Calculated properties

In3GaTe2Se2 [Pm], sheet, 2 layers
functional: r2SCAN+D3(BJ)
energy of cleavage: 0.2 J m-2

orthorhombic Nb5Ru6Pd [Immm, #71], (010) surface plane, 10.1 Å thick
functional: DFT (PBEsol)
density of states within about 0.2 eV of the Fermi energy: 0.753 states/eV per atom

orthorhombic magnesium orthosilicate [Fddd, #70], (010) surface plane, 4.7 Å thick
functional: optB88-vdW
EA: 3.9 eV

delta-Al3Ni2, Co dopant on a Ni site, site fraction 1/18
functional: r2SCAN meta-GGA
length of lattice vector a: 4.003 angstrom
c-axis length: 4.867 angstrom
avg. dopant–NN distance (11 neighbors): 2.512 angstrom
relative change in volume per atom: -0.085 %

orthorhombic Hf2NiSi3 [Fmmm, #69], Sn dopant on a Si site (site 1 of 2), site fraction 1/18
functional: DFT (PBEsol)
substitution energy E_sub: 2.2 eV

Pd7Au3 [C2/m]
functional: v2-sregTM
density of states within about 0.2 eV of the Fermi energy: 1.230 states/eV per atom

CsHPtF6 [C2], neutral F vacancy (site 3 of 3), 36-atom cell
functional: HISS
calculated electronic gap between occupied and empty levels: 3.510 eV
total spin magnetic moment of the cell: 1 μB
largest on-site spin moment: 0.633 μB

orthorhombic TiS5 [Cmcm, #63], nanosheet, 1L
functional: PBEsol+DMFT
largest local d moment surviving at long times in the paramagnet: 0.000 μB
maximum instantaneous local moment of a d shell: 1.486 μB

tetragonal ordered InP0.25As0.25Sb0.5 [I-42m, #121], neutral Sb vacancy, vs. pure elements, 32 atoms/cell
functional: BEEF-vdW
remark: doubtful: it includes the strain energy of another functional's geometry
formation energy E_f: 1.5 eV

monoclinic Sr2ScNbO6 [C2/m, #12], neutral Sr vacancy, periodic cell with 30 atoms
functional: r2SCAN meta-GGA
calculated largest energy gap near the Fermi level: 3.384 eV
calculated electronic gap between occupied and empty levels: 0.000 eV

tetragonal RbCuO [I4/mmm, #139], Sr dopant on a Rb site, site fraction 1/12
functional: WC
calculated largest energy gap near the Fermi level: 1.035 eV
calculated electronic gap between occupied and empty levels: 0.000 eV

orthorhombic FeCo4Pd4Pt [Pmm2, #25]
functional: PET-OMat-S (machine-learned potential)
bulk modulus K: 147 GPa

monoclinic K2ScInO4 [P2/m, #10], N dopant on an O site (next to 2 In and 1 Sc), site fraction 1/16
functional: HSE06 hybrid DFT
length of lattice vector a: 5.703 angstrom
unit-cell edge length b: 3.264 angstrom
c-axis length: 6.408 angstrom
avg. dopant–NN distance (3 neighbors): 2.222 angstrom
relative change in volume per atom: 0.875 %

trigonal ordered Sn0.6Ge0.4Se2 [P-3m1, #164]
functional: DFT-LDA
density of states within about 0.4 eV of the Fermi energy: 0.342 states/eV per atom

cubic lithium sulfide
functional: DFT (PBEsol)
V/N: 15 Å³/atom
expt.: volume 15.62 Å³/atom (diffraction)

rhombohedral Sc3Pd2 [R-3, #148]
functional: HSE12s
density of states within about 0.4 eV of the Fermi energy: 0.825 states/eV per atom